DFT-r2SCAN run on hcp Ti finished: elastic constant C13 = 76.28 GPa, elastic constant C33 = 197.6 GPa, elastic constant C44 = 51.79 GPa, Poisson's ratio (Hill average) = 0.305, longitudinal speed of sound in a polycrystal = 6.394 km/s, transverse speed of sound in a polycrystal = 3.387 km/s; vs measured: C13 69 GPa (hcp alpha, single crystal, ultrasonic), C33 181 GPa (hcp alpha, single crystal, ultrasonic), C44 46.7 GPa (hexagonal, single crystal, 293 K), Poisson's ratio 0.34 (>99% purity), longitudinal speed of sound 6000 m/s (mean value), transverse speed of sound 3.125 km/s (polycrystal, 295 K)
vdW-DF-C09 run on orthorhombic SnSe in Cmcm, uniaxial strain ε = -0.5% along [100] finished: calculated smallest direct gap = 0.538 eV; vs measured: unstrained SnSe (Pnma): smallest direct gap 1.3 eV
HSE06+D3(BJ) run on trigonal Cd4Hg2SSe5 in P3m1, -0.8% (11-20) biaxial strain finished: calculated band gap = 0.7 eV
revPBE run on RuCoNiSi6 in P3m1 finished: density of states within about 0.2 eV of the Fermi level = 0.369 states/eV per atom
SevenNet-l3i5 (machine-learned potential) run on monoclinic ScAlO3 in Cm (remark: without LO-TO splitting) finished: highest zone-center phonon frequency = 774 cm-1
DFT-PBE run on orthorhombic Cd3F2Br2Cl2 in Fmmm, uniaxial strain ε = +1% along [001] finished: volume = 30 Å³/atom
PBE+D3(BJ) run on hexagonal MoVSe4 in P-6m2 finished: calculated band gap = 0.0 eV
DFT-PBE run on LuVHg in Fmm2, -1% biaxial strain in the (010) plane finished: largest spin moment on one atom = 2.547 μB
HSE06@PBE run on GeSi2O6 in C222, +1.6% biaxial strain in the (001) plane finished: calculated band gap = 6.5 eV
DFT-PBE run on monoclinic HfWO5 in Pm finished: formation energy = -2.6 eV/atom
DFT-PBEsol run on tetragonal ordered W0.5Mo0.5Si2 in P4/mmm, uniaxial strain ε = +1% along [110] finished: mean transverse strain = -0.128 %
PET-OMat-S+D3(BJ) (machine-learned potential) run on KLaNBr in R3m finished: lowest optical phonon at the zone centre (negative if imaginary) = 69.95 cm⁻¹
DFT-r2SCAN run on orthorhombic Sr2Hf2SiCl5 in Immm (remark: doubtful) finished: density of states within about 0.2 eV of the Fermi level = 0.241 states/eV per atom
TPSS run on HfTiO2 in P-6 (remark: doubtful: it includes the strain energy of another functional's geometry) finished: formation energy = -2.7 eV/atom
PBE+SOC run on AuNiPdSn in P3m1, -1.2% biaxial strain in the (11-20) plane finished: density of states within about 0.2 eV of the Fermi level = 0.520 states/eV per atom, mean Fermi velocity = 4.477 10⁵ m/s
DFT-PBEsol run on monoclinic HfRu2TiO8 in Pm, at 8 gigapascals (remark: doubtful: the average over energy may be far from the value at the Fermi level itself, and can even change the other way) finished: density of states within about 0.4 eV of the Fermi level = 0.508 states/eV per atom
HSE06@PBE run on trigonal Li2ZrF6 in P-31m finished: calculated smallest direct gap = 9.468 eV
GFN1-xTB (tight binding) run on lonsdaleite (C) finished: shear modulus (Hill average) = 513.4 GPa, Young's modulus (Hill average) = 1164 GPa, elastic constant C11 = 1258 GPa, elastic constant C12 = 215.1 GPa, elastic constant C13 = 94.80 GPa; vs measured: C (diamond, Fd-3m): shear modulus 535.7 GPa (isotropic polycrystal average), Young's modulus 1140 GPa (indenter)
DFT (LDA) run on tetragonal CrFePd6 in I4mm (remark: doubtful: the run may have ended in a false, metastable or unconverged electronic or spin state) finished: volume = 13 Å³/atom
DFT-PBEsol run on rhombohedral Y2AlGaO6 in R3 finished: mean electron effective mass = 0.42 m_e
LDA (VWN) run on cubic NaSn3 in Pm-3m finished: calculated band gap = 0.0 eV
DFT (LDA) run on orthorhombic Rb2PdTe2 in Immm, +3% (001) biaxial strain finished: lowest optical phonon at the zone centre (negative if imaginary) = 42.33 cm⁻¹
DFT-PBE run on trigonal ScGa2AlN4 in P3m1, +3.6% (0001) biaxial strain finished: mean electron effective mass = 0.21 m_e
PBE+D3(BJ) run on orthorhombic P2Te3 in Pnma, -1% (100) biaxial strain finished: volume = 25 Å³/atom